Sc4InN5 (space group Immm, No. 71), (010)-oriented surface, 4.5 Å thick film | DFT-PBEsol | valence band maximum below the vacuum level 3.9 eV
orthorhombic perovskite ScAlO3, (001)-oriented surface, 4.9 Å thick film | DFT-PBE | valence band maximum below the vacuum level 6.3 eV
LiBGeO4 (space group I-4, No. 82), (100)-oriented surface, 6.8 Å thick film | DFT-HSE06 | valence band maximum below the vacuum level 7.0 eV
ScInN2 (space group I41/amd, No. 141), (001)-oriented surface, 6.8 Å thick film | DFT-PBEsol | valence band maximum below the vacuum level 3.9 eV
Ge2SSe, neutral Se vacancy in a sheet, 32-atom cell | revPBE (remark: doubtful) | valence band maximum below the vacuum level 4.4 eV
wurtzite CdS (space group P63mc, No. 186), (10-10)-oriented surface, 10.7 Å thick film | DFT (LDA) | valence band maximum below the vacuum level 6.2 eV; vs expt.: CdS (P63mc): ionisation energy 7.26 eV (photoemission)
rutile GeO2, (001)-oriented surface, 7.3 Å thick film | DFT-PBE | valence band maximum below the vacuum level 7.0 eV
Al3P2As, slab model of the (100) surface, around 8 Å thick, {110} surface in the parent cubic setting | DFT-HSE06 | valence band maximum below the vacuum level 6.2 eV
In4AlSb5 (space group Imm2, No. 44), (100)-oriented surface, 4.6 Å thick film | DFT-PBEsol | valence band maximum below the vacuum level 4.9 eV
SnPtS4 (space group P2/m, No. 10), atomically thin sheet, 2-layer | PBE0@PBE | valence band maximum below the vacuum level 7.0 eV
zinc-blende ZnS (space group F-43m), (110) surface, 11.6 Å film | LAK | valence band maximum below the vacuum level 6.5 eV; vs expt.: ionisation energy 7.5 eV ((110) face, photoemission)
YSc2InN4 (space group I-4m2, No. 119), (100)-oriented surface, 11.6 Å thick film | DFT-PBE | valence band maximum below the vacuum level 3.4 eV
ilmenite-type MgGeO3 (space group R-3, No. 148), (11-20)-oriented surface, 5.0 Å thick film | DFT-PBEsol | valence band maximum below the vacuum level 6.9 eV
GaS, neutral S-on-Ga antisite in a sheet, 36-atom cell | DFT (LDA) (remark: doubtful) | valence band maximum below the vacuum level 6.1 eV
CuPt-ordered In2SbAs (space group R3m, No. 160), (11-20)-oriented surface, 6.7 Å thick film | DFT-PBEsol | valence band maximum below the vacuum level 4.8 eV
Mo2SeS3 (space group Cm), sheet, 1 layer | PBE0@PBE (remark: doubtful) | valence band maximum below the vacuum level 6.1 eV
Cr2F3Cl3, atomically thin sheet | DFT-HSE06 (remark: doubtful) | valence band maximum below the vacuum level 8.3 eV
SnBiSbSe4 (space group R3m), sheet, 2 layers | rVV10 (remark: doubtful) | valence band maximum below the vacuum level 5.5 eV
SnPtS2Se2 (space group Pm, No. 6), atomically thin sheet, 1L nanosheet | HSE06@PBE (remark: doubtful) | valence band maximum below the vacuum level 5.9 eV
Cs2ZrI6 (space group Fm-3m), (111) surface, 13.3 Å film | DFT-PBEsol | valence band maximum below the vacuum level 5.6 eV
AlSb (space group F-43m), (110) surface, 11.0 Å film | DFT-PBE | valence band maximum below the vacuum level 4.8 eV; vs expt.: ionisation energy 5.22 eV (single crystal, (110) face, 2e+17 carriers per cm³, 300 K, p-type, photoemission threshold)
In4AlP5 (space group R3m, No. 160), (11-20)-oriented surface, 6.2 Å thick film | DFT-PBEsol | valence band maximum below the vacuum level 5.4 eV
alpha-quartz SiO2 (space group P3221), (0001) surface, 7.3 Å film | HSE06@PBE | valence band maximum below the vacuum level 9.9 eV; vs expt.: SiO2 (amorphous): ionisation energy 9.4 eV
MgSiN2 (space group R3m, No. 160), (11-20)-oriented surface, 7.7 Å thick film | PBE+D3(BJ) | valence band maximum below the vacuum level 4.8 eV
CdHgSSe (space group R3m, No. 160), (11-20)-oriented surface, 8.6 Å thick film | PBEsol+D3 | valence band maximum below the vacuum level 5.7 eV
BiScSTe2 (space group R3m, No. 160), atomically thin sheet, 1L nanosheet | r²SCAN+rVV10 (remark: doubtful) | valence band maximum below the vacuum level 6.2 eV
In2AlPAs2 (space group Cm), (010) surface, 6.2 Å film | DFT-PBE | valence band maximum below the vacuum level 5.1 eV
1T-SnSe2, atomically thin sheet, 4-layer | r²SCAN+rVV10 | valence band maximum below the vacuum level 6.2 eV
SnPtSe4 (space group Imma), (110) surface, 10.9 Å film | DFT-r2SCAN | valence band maximum below the vacuum level 5.8 eV
HfO2, (001) film, about 8 Å thick | HSE06@PBE | valence band maximum below the vacuum level 6.5 eV
InAlN2 (space group R3m, No. 160), (11-20)-oriented surface, 8.3 Å thick film | LAK | valence band maximum below the vacuum level 5.3 eV
GaAlO3 (space group R-3, No. 148), (0001)-oriented surface, 13.4 Å thick film | WC | valence band maximum below the vacuum level 6.6 eV